Simulation summary

crystal, space group, case, functional, atomic volume [Å3/atom], experiment
BaAg2, #191, -, PET-OMAD-S (machine-learned potential), 28.4, BaAg2 (Imma): volume = 28.16 Å³/atom (diffraction)
IrCoNi2Al4, #47, -, PBEsol, 12.1, -
Sc2Rh4ZnAl, R-3m, -, PET-OMat-S (machine-learned potential), 15.2, -
Pd4Cu3Ge, #139, +2.4% biaxial strain in the (001) plane, r²SCAN, 13.8, -